Computed values

According to r²SCAN, BaLa2ThB4O12 (P-1, No. 2) has a magnetic moment of 0.00 μB per atom.
According to Boltzmann equation in PET-MAD, on a structure that the potential relaxed and DFT didn't, CdYAg2CsTe4 (Pnma, No. 62) (temperature: 300) has a mean width of the phonons, as a share of their frequency, at 300 K by the Boltzmann equation in a learned potential of 18.40 %.
As measured, NaMnF3 (Pnma) has a refractive index of 1.425 (powder, at 589 nm, grain immersion in white light). At the PBEsol, on the structure from r2SCAN+U, of the electrons alone, at long wavelengths level, orthorhombic perovskite sodium trifluoromanganate shows a refractive index in PBEsol of 1.619 and a birefringence in PBEsol of 0.015.
At the r²SCAN level, the (01-1) surface of Ca4LaBiTa2O12 (P1) shows a surface energy of 1.15 J/m².